Q: What does optB86b-vdW give for NaWO3 (Pm-3m)?
A: The average volume per atom is 12 Å^3/atom.
In experiments on NaWO3 (Pm-3m), the volume is 11.41 Å³/atom (diffraction).

Q: What does GFN1-xTB (tight binding) give for orthorhombic ordered Sn0.5Ge0.5 (Imm2, orthorhombic)?
A: The average volume per atom is 28 Å^3/atom.

Q: What does PBE give for monoclinic Pt3PdGeSi3 (Pm, monoclinic) (+3% isotropic strain within the (010) plane)?
A: The average volume per atom is 16 Å^3/atom.

Q: What does PET-OMat-S (machine-learned potential) give for orthorhombic RhNi5Cu2Al8 (Cmmm, orthorhombic)?
A: The average volume per atom is 13 Å^3/atom.

Task: estimate the PBE result for rhombohedral Hg2AsI (R-3m, rhombohedral).
Answer: average volume per atom 29 Å^3/atom

Task: estimate the GFN1-xTB (tight binding) result for Y3Si6N11 (P4bm) (at 3 GPa).
Answer: average volume per atom 12 Å^3/atom

Q: What does r2SCAN give for trigonal MgGeN2 (P3m1, trigonal)?
A: The average volume per atom is 12 Å^3/atom.

Task: estimate the PET-OMat-S (machine-learned potential) result for orthorhombic SiO2 (Ima2, orthorhombic) (+1% isotropic strain within the (001) plane).
Answer: average volume per atom 19 Å^3/atom
When unstrained SiO2 (P3221) is measured, the volume is 13.03 Å³/atom (diffraction).